formula  space group  case  theory  result  expt.
cubic perovskite caesium calcium bromide  -  -  HSE06@PBE  calculated band gap 5.6 eV  -
PbZnSSe  P3m1  -  GGA-PBE  mean electron mass 0.42 m_e  -
CdMnTe2  Pm, #6  -  GGA-PBEsol  energy of formation -0.2 eV/atom  -
LuYAl2O6  R32, #155  under biaxial strain of +2% in the (0001) plane  PET-MAD-S 1.6+D3(BJ) (machine-learned potential)  energy relative to the unstrained cell 12.31 meV/atom; mean in-plane stress, positive in tension 9.748 GPa  -
MgGeO3 (magnesium metagermanate)  R32, #155  under biaxial strain of -0.8% in the (11-20) plane  HSE06@PBE  calculated band gap 5.0 eV  unstrained MgGeO3 (Pbca): optical gap = 5.68 eV (polycrystal, 295 K, diffuse reflectance)
KCoGe2O6  C2/c, #15  -  PBE+U  volume 13 Å³/atom  -
GdCo12B6  R-3m  -  PBE+U  net moment 0.0 μB/atom  saturation moment per atom = 0.0942 μB (4.2 K, at 5 T)
InB4AsSb4  R3m  -  MACE-MPA-0 (machine-learned potential)  volume 21 Å³/atom  -
magnesite (magnesium carbonate)  R-3c, #167  -  MACE-MPA-0 (machine-learned potential)  energy of formation -2.2 eV/atom  formation enthalpy = -1096 kJ/mol, or -2.272 eV/atom (trigonal)
Cs2TiF6 (caesium hexafluorotitanate)  P-3m1, #164  -  GGA-PBEsol  static permittivity 9  -
ordered Ge0.25Si0.75O2  C2, #5  -  PW91  hole mass (harmonic mean over directions) 2.354 m_e  -
PbCdSe2  R-3m  +1.5% biaxial strain in the (0001) plane  r²SCAN  lattice constant a 4.248 Å; lattice constant c 40.59 Å; density 7.501 g/cm³; mean distance to the nearest neighbour 2.953 Å; shortest distance from Se to its first shell of neighbours 2.883 Å; longest distance from Se to its first shell of neighbours 3.073 Å  -